Computed values

Q: What does PBE+D3 give for BC2N (Pmm2)?
A: The lowest optical phonon frequency at Γ (imaginary shown as negative) is 703.5 cm⁻¹ and the ε∞ (isotropic average) is 5.728.

Measurements on unstrained ThGeO4 (I41/amd) find a refractive index of 1.954 (at 589 nm, along c, polarizing microscope).
Q: What does DFT-PBEsol give for ThGeO4 (thorium orthogermanate) (I41/a, tetragonal) (-0.75% biaxial strain in the (001) plane)?
A: The lowest optical phonon frequency at Γ (imaginary shown as negative) is 110.3 cm⁻¹, the ε∞ (isotropic average) is 4.492, the isotropically averaged refractive index n(λ → ∞) is 2.119 and the birefringence n∥ − n⊥ relative to the optic axis is 0.011.

Q: What does MACE-MPA-0+D3(BJ) (machine-learned potential) give for In4Se3S (P3m1, trigonal)?
A: The lowest optical phonon frequency at Γ (imaginary shown as negative) is 19.80 cm⁻¹.

Task: estimate the SevenNet-l3i5 (machine-learned potential) result for ScAu2 (Fd-3m).
Answer: lowest optical phonon frequency at Γ (imaginary shown as negative) -59.40 cm⁻¹

Q: What does SevenNet-0 (machine-learned potential) give for SrTi2HfO6 (P4/mmm, tetragonal)?
A: The lowest optical phonon frequency at Γ (imaginary shown as negative) is -187.8 cm⁻¹.

Q: What does PET-OMat-S (machine-learned potential) give for SiGe (P-6m2) (+2% uniaxial strain along [11-20], other dimensions held)?
A: The lowest optical phonon frequency at Γ (imaginary shown as negative) is 76.09 cm⁻¹.

Task: estimate the AM05 result for SnGeO4 (Cmmm, orthorhombic) (+1% uniaxial strain along [100]).
Answer: lowest optical phonon frequency at Γ (imaginary shown as negative) 65.25 cm⁻¹

Q: What does RPBE give for high-temperature tetragonal niobyl phosphate (-3% biaxial strain in the (001) plane)?
A: The lowest optical phonon frequency at Γ (imaginary shown as negative) is -101.1 cm⁻¹.

Task: estimate the MACE-MPA-0 (machine-learned potential) result for MgY2Te4 (P-6m2, hexagonal).
Answer: lowest optical phonon frequency at Γ (imaginary shown as negative) 34.98 cm⁻¹

Task: estimate the PET-OMat-S (machine-learned potential) result for TaWN2 (Pmm2) (+2% biaxial strain in the (010) plane).
Answer: lowest optical phonon frequency at Γ (imaginary shown as negative) 131.5 cm⁻¹

Q: What does DFT-PBEsol give for HgCdSeTe (Pmm2)?
A: The lowest optical phonon frequency at Γ (imaginary shown as negative) is 24.51 cm⁻¹.

Task: estimate the DFT-r2SCAN result for B2PN (P-4m2) (-2.4% biaxial strain in the (001) plane, other dimensions held).
Answer: lowest optical phonon frequency at Γ (imaginary shown as negative) 430.8 cm⁻¹

Task: estimate the DFT-PBEsol result for ZnGeN2 (zinc germanium dinitride) (R-3m, rhombohedral).
Answer: lowest optical phonon frequency at Γ (imaginary shown as negative) 92.24 cm⁻¹

Q: What does EAM (force field) give for NiTa2 (Fm-3m, cubic)?
A: The lowest optical phonon frequency at Γ (imaginary shown as negative) is 132.8 cm⁻¹.

Task: estimate the PET-OMat-S (machine-learned potential) result for Ni3Cu3Sn2 (Pm).
Answer: lowest optical phonon frequency at Γ (imaginary shown as negative) 91.73 cm⁻¹

Task: estimate the DFT-PBE result for Al2NP (R3m) (-2.25% uniaxial strain along [0001]).
Answer: lowest optical phonon frequency at Γ (imaginary shown as negative) 147.9 cm⁻¹

Q: What does CHGNet 0.3.0 (machine-learned potential) give for LuPb2AsO6 (P4/mmm, tetragonal)?
A: The lowest optical phonon frequency at Γ (imaginary shown as negative) is -313.4 cm⁻¹.

Q: What does DFT-PBE give for Na3P (trisodium phosphide) (Fm-3m, cubic) (on the lattice of Na3As)?
A: The lowest optical phonon frequency at Γ (imaginary shown as negative) is 78.23 cm⁻¹.

Q: What does MACE-MPA-0 (machine-learned potential) give for CaZn5O6 (P31m, trigonal)?
A: The lowest optical phonon frequency at Γ (imaginary shown as negative) is 91.70 cm⁻¹.

Task: estimate the SevenNet-0 (machine-learned potential) result for ScPb2NbO6 (Pmm2, orthorhombic).
Answer: lowest optical phonon frequency at Γ (imaginary shown as negative) -43.40 cm⁻¹

Task: estimate the PET-OMat-S (machine-learned potential) result for Fe6GaSn (P-6m2, hexagonal).
Answer: lowest optical phonon frequency at Γ (imaginary shown as negative) 117.4 cm⁻¹

Q: What does DFT-PBEsol give for hcp aluminium (+1.5% shear strain between [1-100] and [11-20])?
A: The lowest optical phonon frequency at Γ (imaginary shown as negative) is 146.1 cm⁻¹.

Task: estimate the DFT-PBEsol result for BCT-zinc monoxide (at 6 GPa).
Answer: lowest optical phonon frequency at Γ (imaginary shown as negative) 18.50 cm⁻¹

Task: estimate the MACE-MPA-0+D3(BJ) (machine-learned potential) result for YBiAl2O6 (I-42m, tetragonal).
Answer: lowest optical phonon frequency at Γ (imaginary shown as negative) -150.8 cm⁻¹

Task: estimate the PBE+D3(BJ) result for Al4Se3S (P3m1, trigonal).
Answer: lowest optical phonon frequency at Γ (imaginary shown as negative) 23.50 cm⁻¹

Task: estimate the DFT-PBE result for Sr2HfNbO6 (P4/mmm, tetragonal).
Answer: lowest optical phonon frequency at Γ (imaginary shown as negative) 50.85 cm⁻¹

Task: estimate the PET-OMat-S (machine-learned potential) result for Ni2InSb (Immm, orthorhombic) (at 4 GPa).
Answer: lowest optical phonon frequency at Γ (imaginary shown as negative) 73.90 cm⁻¹

Q: What does DFT-r2SCAN give for InScAl2N4 (P3m1, trigonal) (at 3 GPa)?
A: The lowest optical phonon frequency at Γ (imaginary shown as negative) is 84.98 cm⁻¹ and the ε∞ (isotropic average) is 5.308.

Task: estimate the MACE-MPA-0 (machine-learned potential) result for MnSe (P63/mmc) (+1.5% biaxial strain in the (10-10) plane).
Answer: lowest optical phonon frequency at Γ (imaginary shown as negative) 102.9 cm⁻¹

Q: What does DFT-PBEsol give for ScAlN2 (P3m1)?
A: The lowest optical phonon frequency at Γ (imaginary shown as negative) is 207.4 cm⁻¹, the ε∞ (isotropic average) is 5.936, the isotropically averaged refractive index n(λ → ∞) is 2.436 and the birefringence n∥ − n⊥ relative to the optic axis is -0.002.

Task: estimate the PET-OMAD-S (machine-learned potential) result for PbSnSTe (R3m, rhombohedral) (at 0.5 GPa).
Answer: lowest optical phonon frequency at Γ (imaginary shown as negative) 48.61 cm⁻¹

Q: What does DFT-PBEsol give for CuGaOTe (P3m1, trigonal)?
A: The lowest optical phonon frequency at Γ (imaginary shown as negative) is -63.22 cm⁻¹.